Computed values

crystal; space group; case; functional; remark; result; measured
magnesium telluride; R-3m; biaxially strained by +1% in the (0001) plane; rev-vdW-DF2; -; average volume per atom 33.7 Å^3/atom; unstrained MgTe (P63mc): volume = 33.00 Å³/atom (diffraction)
Li3Zn; P4/mmm; -; DFT-r2SCAN; -; average volume per atom 17.3 Å^3/atom; -
K3NaSe2; P-4m2; -; DFT-PBEsol; without LO-TO splitting; highest-frequency Γ mode without LO–TO splitting 168 cm^-1; -
NbWRhAl; P4mm; -; DFT-PBEsol; -; "electronic DOS in a window of about ±0.2 eV centered on the Fermi energy 0.765 states/eV per atom; average v_F 3.153 10⁵ m/s; isotropically averaged Drude plasma energy 4.159 eV; intraband plasma energy for polarisation parallel to the basal plane 4.616 eV; c-axis unscreened plasma energy 3.048 eV; direction-averaged resistivity scaling figure of merit (ρ_0λ) 10.83 10⁻¹⁶ Ω m²"; -
TaSTe; F-43m; -; HSE12; -; electronic DOS in a window of about ±0.4 eV centered on the Fermi energy 0.491 states/eV per atom; -
K2MgCdAs2; P-4m2; -; PET-OMAD-S (machine-learned potential); -; "minimum optical phonon frequency ω_min at the Γ point (imaginary modes negative) 84.18 cm^-1; directionally averaged lattice thermal conductivity κ_L at room temperature 2.032 W m⁻¹ K⁻¹; in-plane (⊥ c) lattice thermal conductivity at room temperature 2.623 W m⁻¹ K⁻¹; κ_L along the c axis at room temperature 0.850 W m⁻¹ K⁻¹; orientation-averaged phonon thermal conductivity at room temperature for isotopically pure material 2.049 W m⁻¹ K⁻¹"; -
LaYPdCu; Amm2; -; MACE-MPA-0 (machine-learned potential); -; average volume per atom 24.0 Å^3/atom; -
In4AuCu; I422; -; PET-MAD-S 1.6 (machine-learned potential); -; minimum optical phonon frequency ω_min at the Γ point (imaginary modes negative) 40.23 cm^-1; -
Hg4SSeTe2; I-42m; -; DFT-PBEsol; -; "polycrystalline shear modulus in the Voigt-Reuss-Hill approximation 13.04 GPa; Hill-averaged Young's modulus 35.86 GPa; single-crystal elastic constant C11 58.56 GPa; single-crystal elastic constant C12 42.93 GPa; single-crystal elastic constant C13 42.36 GPa; single-crystal elastic constant C33 58.07 GPa"; -
TiMo2CN2; Cm; -; TM; -; average volume per atom 10.0 Å^3/atom; -
SbAsO2F2; P1; -; rev-vdW-DF2; -; calculated band gap 3.17 eV; -
Al3Ni2; Immm; biaxially strained by +2% in the (100) plane; DFT-r2SCAN; -; "electronic DOS in a window of about ±0.2 eV centered on the Fermi energy 0.419 states/eV per atom; strain energy 8.072 meV per atom; direction-averaged in-plane stress σ_ip (positive for tension) 4.849 GPa"; -